Na4K2I5Cl in C2/m, +2.4% shear strain between [010] and [001] / DSH (remark: doubtful: the differences between the cells may be largely numerical noise or rounding) / computed smallest valence-to-conduction band gap at the same k-point 5.889 eV
ScTaN2O in P4mm, #99, pressure: 10 GPa / WC / computed smallest valence-to-conduction band gap at the same k-point 1.222 eV
Hg2MgSTe2 in I-4m2, -1% biaxial strain in the (110) plane / B3PW91 / computed smallest valence-to-conduction band gap at the same k-point 1.262 eV
α-TeO2 in P4_12_12, #92, ε_[001] = +1%, uniaxial / DD-r²SCANH / computed smallest valence-to-conduction band gap at the same k-point 4.817 eV; vs lab value: unstrained TeO2 (alpha-TeO2 (paratellurite), P41212): smallest direct gap 3.79 eV (powder, diffuse reflectance spectroscopy)
Zr3GeO8 in I-42m / PBE0 / computed smallest valence-to-conduction band gap at the same k-point 6.732 eV
AsS in C2/c, #15, pressure: 3 GPa / evGW0@r²SCAN / computed smallest valence-to-conduction band gap at the same k-point 1.919 eV
MgSbTe2Cl in C2/m / DSH / computed smallest valence-to-conduction band gap at the same k-point 1.958 eV
InGa7Te2Se6 in P3m1, #156, pressure: 4 GPa / HSE06+D3(BJ) / computed smallest valence-to-conduction band gap at the same k-point 0.881 eV
CdAlSbTe in R3m, #160 / HSE12 / computed smallest valence-to-conduction band gap at the same k-point 2.003 eV
AgAuS2 in C2/m, #12, +2.25% (010) biaxial strain / HSE06+D3(BJ) (remark: doubtful) / computed smallest valence-to-conduction band gap at the same k-point 1.654 eV
Na2Se in Pn-3m, #224, at the lattice parameters of Ag2Se / LDA+SOC / computed smallest valence-to-conduction band gap at the same k-point 1.321 eV
Si4H8N2S2 in C2/c, #15 / GW (G0W0@r²SCAN) / computed smallest valence-to-conduction band gap at the same k-point 5.555 eV
LaYAl2O6 in P-3m1 / evGW0@r²SCAN / computed smallest valence-to-conduction band gap at the same k-point 5.776 eV / median ħω of optical transitions 12.12 eV
Pb3Sn2MgS6 in C2/m, #12 / PBEsol0 / computed smallest valence-to-conduction band gap at the same k-point 0.941 eV
RbCaSbCl6 in P312, #149 / DFT (PBEsol) / computed smallest valence-to-conduction band gap at the same k-point 3.502 eV
ZnSn2O5 in C2/c, #15, at the lattice parameters of ZnGe2O5 / evGW0@PBEsol / computed smallest valence-to-conduction band gap at the same k-point 3.776 eV
BaSrCa2Se8 in P422, #89 / HSE06 hybrid DFT / computed smallest valence-to-conduction band gap at the same k-point 2.119 eV / direction-averaged hole mass m_h (harmonic mean) 0.419 m₀
Cu2O in Pn-3m, #224 / HSE06 hybrid DFT / computed smallest valence-to-conduction band gap at the same k-point 1.960 eV / direction-averaged hole mass m_h (harmonic mean) 0.529 m₀; vs lab value: band gap 2.0 eV (bulk), hole mass 0.575 m_e (cuprite, time-resolved cyclotron resonance)
SnGeO4 in Cmmm, #65, -1.2% (100) biaxial strain / TPSS / computed smallest valence-to-conduction band gap at the same k-point 1.190 eV
Ba2TiSnS6 in P4mm, #99, -1.6% (001) biaxial strain / MGGAC / computed smallest valence-to-conduction band gap at the same k-point 0.590 eV
Tl3AsTe3 in R3m, #160 / HSE06 hybrid DFT / computed smallest valence-to-conduction band gap at the same k-point 0.161 eV
LaAlF6 in Fm-3m, -2% uniaxial strain along [110] / HSE06 hybrid DFT / computed smallest valence-to-conduction band gap at the same k-point 9.261 eV / E_strain 1.094 meV atom⁻¹ / σ_uniaxial (tensile > 0) -0.971 GPa
C4H5NO4S in P-1, #2 / rVV10 / computed smallest valence-to-conduction band gap at the same k-point 3.511 eV
C4H10Se in P1, #1, at the lattice parameters of C4H10S / HSE06+D3(BJ) / computed smallest valence-to-conduction band gap at the same k-point 4.423 eV / direction-averaged hole mass m_h (harmonic mean) 3.016 m₀